DFT results

Cd4ZnTe5 (Imm2) by Stillinger-Weber (force field) -> mean atomic volume 32.8 A^3/atom
ordered W0.75Mo0.25SeTe (Pmm2), uniaxially strained by -1% along [001] by PET-MAD-S 1.6+D3(BJ) (machine-learned potential) -> mean atomic volume 23.2 A^3/atom
ordered Ga0.6Al0.4P0.2As0.8 (R3m) by PET-OMat-S (machine-learned potential) -> mean atomic volume 23.1 A^3/atom
NaSrIn3P4 (P-43m), +2% biaxial strain parallel to (001) by r2SCAN -> mean atomic volume 28.2 A^3/atom
Ni3Au (Pm-3m) by LDA -> mean atomic volume 11.8 A^3/atom
GdCo4Sn4Ge2 (Fmm2) by PBE+U -> mean atomic volume 17.9 A^3/atom
Ti2Nb5 (C2/m), +1% biaxial strain in the (001) plane by PBE -> mean atomic volume 18.0 A^3/atom
fluorite-type NiSi2 by PBEsol -> mean atomic volume 13.0 A^3/atom [experiment: volume 13.17 Å³/atom (diffraction)]
ordered GaP0.5As0.5 (Cm) by GFN1-xTB (tight binding) -> mean atomic volume 23.2 A^3/atom
Fe3GaN (Pm-3m) by PBE -> mean atomic volume 11.0 A^3/atom
Zr3SiO8 (P2/m) by SevenNet-l3i5 (machine-learned potential) -> mean atomic volume 12.0 A^3/atom
ordered MgTe0.25Se0.75 (P-43m) by r2SCAN -> mean atomic volume 27.9 A^3/atom
ZnSn3O4 (I4mm), +2% uniaxial strain along [001] by PBE+U+D3(BJ)-ATM -> mean atomic volume 17.6 A^3/atom
Ga7P4Sb3 (Cm), -1.5% biaxial strain parallel to (001) by PBE -> mean atomic volume 23.9 A^3/atom
ordered Ta0.5Nb0.5As0.5P0.5 (Imm2), +1.5% biaxial strain parallel to (001) by MACE-MPA-0 (machine-learned potential) -> mean atomic volume 16.8 A^3/atom
LiCuInS3 (Imm2) by revPBE+D3(BJ) -> mean atomic volume 17.9 A^3/atom
Ba3TaTi2O9 (P4/mmm), uniaxially strained by -1% along [110] by PBE -> mean atomic volume 13.5 A^3/atom
Li2NiAlO4 (C2/m) by PET-OMat-S (machine-learned potential) -> mean atomic volume 8.5 A^3/atom
perovskite KNiF3 by PBE -> mean atomic volume 13.3 A^3/atom
BaCdAsF (P4/nmm), uniaxially strained by +3% along [001] by MACE-MPA-0 (machine-learned potential) -> mean atomic volume 25.0 A^3/atom
NbW2TiO8 (Cmmm) by PBE -> mean atomic volume 11.4 A^3/atom
VCr2O6 (P-421m) by PET-OMat-S (machine-learned potential) -> mean atomic volume 10.2 A^3/atom
ZrSi2O6 (C222) by PBEsol -> mean atomic volume 17.2 A^3/atom
Al3PAs2 (P3m1), +1% biaxial strain parallel to (0001) by SevenNet-l3i5 (machine-learned potential) -> mean atomic volume 22.8 A^3/atom